Computed values

## dicalcium nitride (space group R-3m), (11-20) surface, 5.4 Å thin film
r2SCAN meta-GGA results
work function: 2.38 eV
observed: Ca2N (R-3m): work function = 3.5 eV (photoemission)

## InAlSbAs (space group P3m1), (11-20) surface, 19.7 Å film
DFT (PBE) results
electron affinity: 4.37 eV

## ordered LiAl0.5Ga0.5I4 (space group I-42m)
rev-vdW-DF2 results
volume: 34.8 Å³/atom

## ordered PtGe0.5Si0.5 (space group Pmma), (100) surface, 4.9 Å thin film
vdW-DF-C09 results
remark: doubtful: it includes the strain energy of another functional's geometry
surface energy: 1.12 J/m2

## Au1 Nb6 Pt1 (space group Pm-3)
DFT (PBEsol) results
energy of formation: -0.27 eV/atom

## ordered Cd0.5Zn0.5O (space group P3m1), indium substitutional on zinc (In_Zn), substituted fraction x = 1/9
DFT (PBEsol) results
lattice constant a: 3.392 Å
lattice constant c: 5.650 Å
mean distance from the doped site to its 4 nearest neighbours: 2.100 Å
change in volume per atom: 1.958 %

## Ge1 Si1 W1 (space group I4mm), (110) surface, 9.2 Å thin film
DFT (PBEsol) results
surface energy: 2.22 J/m2

## monoclinic GaAlO3
MACE-MPA-0 (machine-learned potential) results
energy of formation: -2.57 eV/atom

## B1 cadmium sulfide, (110) surface, 5.7 Å thin film
r2SCAN meta-GGA results
remark: doubtful: it includes the strain energy of another functional's geometry
surface energy: 0.86 J/m2

## Bi1 Ca2 P1 Sr1 (space group P4/mmm), (110) surface, 6.1 Å thin film
MACE-MPA-0 (machine-learned potential) results
surface energy: 0.41 J/m2

## Mo1 Ti1 (space group Cmmm), (010) surface, 9.2 Å thin film
DFT-LDA results
density of states within about 0.2 eV of the Fermi level: 1.120 states/eV per atom

## Al4 C5 Hf1 Zr1 (space group R3m)
r2SCAN meta-GGA results
density of states within about 0.4 eV of the Fermi level: 0.138 states/eV per atom

## ordered In0.5Ga0.5ScO3 (space group Cm)
MACE-MPA-0 (machine-learned potential) results
volume: 12.2 Å³/atom

## B2 IrAl (space group Pm-3m), tin substitutional on aluminum (Sn_Al), substituted fraction x = 1/16
WC results
remark: doubtful: it includes the strain energy of another functional's geometry
substitution energy: 3.11 eV

## ordered Mg0.5Zn0.5O, (010) slab, thickness ≈ 11 Å, indexed as {10-10} in the underlying hexagonal cell
DFT (PBEsol) results
ionization energy: 5.21 eV

## manganese phosphorus triselenide (space group R-3), 2D form, 2-layer
DFT-LDA results
remark: not the ground state
work function: 4.94 eV

## aluminum monoxycarbide (space group P-6m2), (11-20) surface, 10.4 Å thin film
HSE06@PBE results
electron affinity: 2.56 eV

## lanthanum lutetium oxide (space group P3m1), (11-20) surface, 7.5 Å thin film
PBE+D3(BJ) results
ionization energy: 4.18 eV

## Ga1 In2 N6 Sc3 (space group C2/m), (100) surface, 14.5 Å thin film
r2SCAN meta-GGA results
electron affinity: 4.06 eV

## L11 NiCu (space group R-3m), gold substitutional on copper (Au_Cu), 6.25% Au doping
DFT (PBEsol) results
density of states within about 0.4 eV of the Fermi level: 1.186 states/eV per atom

## cubic cesium hexafluoroaluminate, neutral aluminum monovacancy (V_Al), supercell size: 40 atoms, reference: pure elements
DFT (PBE) results
remark: doubtful: it includes the strain energy of another functional's geometry
defect formation energy: 15.67 eV

## ordered PbSe0.5Te0.5 (space group Pmc21), (110) surface, 12.7 Å thin film
DFT (PBE) results
computed band gap: 0.70 eV
observed: bulk PbSe0.5Te0.5 (alloy, Fm-3m): band gap = 0.3 eV (300 K, optical gap)

## Sn3SiC4 (space group P-43m)
optB88-vdW results
energy of formation: 0.66 eV/atom

## Ta1 Te4 Zr1 (space group P2/m)
vdW-DF-cx results
energy of formation: -0.59 eV/atom

## antifluorite magnesium germanide (space group Fm-3m), (111) surface, 7.3 Å thin film
HSE06+D3(BJ) results
ionization energy: 3.61 eV

## yttrium oxyselenide (space group P-3m1), neutral yttrium monovacancy (V_Y), supercell size: 30 atoms, reference: pure elements
DFT (PBE) results
defect formation energy: 10.04 eV

## As3 Br3 Sb4 (space group C2/m), 2D form, 1-layer
DFT-LDA results
density of states within about 0.2 eV of the Fermi level: 0.129 states/eV per atom

## TaNbC2 (space group Pm)
MACE-MPA-0 (machine-learned potential) results
bulk modulus: 271 GPa

## Zn3Si2GeN6 (space group P31m), (10-10) surface, 9.4 Å film
DFT-LDA results
electron affinity: 4.77 eV

## ordered LiBa0.5Sr0.5H3 (space group P4/mmm)
DFT (PBEsol) results
lattice constant a: 3.856 Å
lattice constant c: 7.731 Å

## Ir1 Si2 Ti1 (space group Pmn21), (100) surface, 5.9 Å thin film
DFT (PBE) results
work function: 4.45 eV

## ordered Ga0.5Al0.5N (space group P3m1), carbon substitutional on nitrogen (C_N) (site 5 of 6), 5.56% C doping
DFT (PBE) results
remark: doubtful
net spin moment of the cell: 1 μB